Computed values

At the PBE+D3(BJ) level, 2H-WSSe in P63mc (-2% biaxial strain in the (0001) plane) shows a softest optical mode frequency at q = 0 (negative if unstable) of 29.35 cm^-1, a mean high-frequency relative permittivity of 12.45 and a mean long-wavelength refractive index of 3.529.
According to DFT-PBEsol, CuAlCr4S8 in F-43m (-1% biaxial strain in the (111) plane) has a lattice parameter along the a axis of 9.780 Å, a volumetric mass density of 3.942 g/cm³, an average nearest-neighbor distance ⟨d_NN⟩ of 2.280 Å, a distance from aluminum to the closest atom in its first coordination shell of 2.262 Å, a longest Al–neighbour distance in the first coordination sphere of 2.272 Å and an out-of-plane strain ε_⊥ for the (111) orientation of 0.841 %. As measured, unstrained CuAlCr4S8 (F-43m) has a = 9.941 Å (300 K, synchrotron powder XRD).